Simulation summary

Compound; Symmetry; Case; Theory; Remark; Calculated bandgap energy [eV]; expt.
selenium dioxide; P4_2/mbc; -; HSE06+D3(BJ); -; 5.2; -
GaAlS2Se; Cm; +1.2% uniaxial deformation along [010]; DFT-r2SCAN; -; 2.4; -
RbCN; Pmmn; fixed KCN cell; DFT (LDA); -; 4.3; -
Cu2GeSSe2; Cmc2_1; -; DFT (LDA); doubtful: the gap is so narrow that the bands may be crossed or inverted; 0.1; -
BaCuIn5; P4/mmm; -; DFT-PBEsol; -; 0.0; -
SrGeSn2O6; Imm2; -; HISS; -; 3.1; -
Sn4CdSeTe4; R3m; -; DFT-PBEsol; -; 0.0; -
NaLi2BiCl6; R3; on the lattice of NaLi2BiBr6; TASK; -; 5.4; -
LiAgZnSiSe3Te; P1; -; GW (G0W0@HSE06); -; 2.2; -
ordered Ge0.75Sn0.25O2; Pmmm; -; DFT-r2SCAN; -; 1.9; -
Au2ZnSnS4; I-42m; fixed Ag2ZnSnS4 cell; N12-SX; -; 0.4; -
ZrTi2S5Se; P3m1; -; HISS; -; 0.6; -
BaFCl; P4/nmm; fixed EuFCl cell; DFT-HSE06; -; 6.5; -
zinc telluride; P6_422; -2.4% (11-20) biaxial strain; DFT-HSE06; -; 1.2; "unstrained ZnTe (phase not stated): band gap = 2.26 eV (300 K, direct; zincblende and wurtzite not distinguished)"
thallium fluoride; P4/nmm; pressurized to 0.5 GPa; DFT-HSE06; -; 3.5; -
SrCaZnBiAs; Cmc21; -; HISS; -; 1.1; -
B4AlSb3As2; Imm2; +0.75% uniaxial deformation along [001]; DFT-HSE06; -; 0.0; -
Zr2Ni2Ga; Cmmm; fixed Ti2Ni2Ga cell; DFT-HSE06; -; 0.0; -
La4Ti4SiGeO18; Cm; -; DFT-HSE06; -; 4.4; -
GaAl5N3As3; P3m1; fixed GaAl5N3P3 cell; DFT-r2SCAN; -; 0.0; -
Gd3RbK2S6; C2/m; -; DFT-HSE06; doubtful: the k-points may have missed a band edge, or a crossing of bands; 3.3; -
Au4Sn3; I4/mmm; -; DFT-r2SCAN; -; 0.0; -
ordered Hf0.5Ti0.5Se3; Pm; fixed HfTiS6 cell; DFT (LDA); -; 0.0; -
Hg2Te2Se3S; Cm; -1.5% (001) biaxial strain; CAM-B3LYP+SOC; -; 3.2; -
ordered Mo0.5W0.5Au4; Cmmm; -; HSE03; -; 0.0; -
Sr4PbS5; I4/m; -; mBEEF; -; 2.8; -
CuCNS; P6_3mc; +3.6% [0001]/[1-100] shear strain; DFT-HSE06; -; 3.2; unstrained CuCNS (P63mc): band gap = 3.6 eV
BaHfPb2O6; P4mm; -; DFT-HSE06; -; 1.5; -
CsRbCdZrO4; I-4; -; DSH; -; 6.1; -
gold(III) oxide; Fdd2; -; PBEsol0; -; 3.4; -
CdZn3Se3Te; P3m1; fixed MgZn3Se3Te cell; MN15-L; -; 1.1; -
Ag2HgCl2Br2; C2; +2.25% shear strain between [001] and [010]; DFT-PBEsol; -; 1.1; -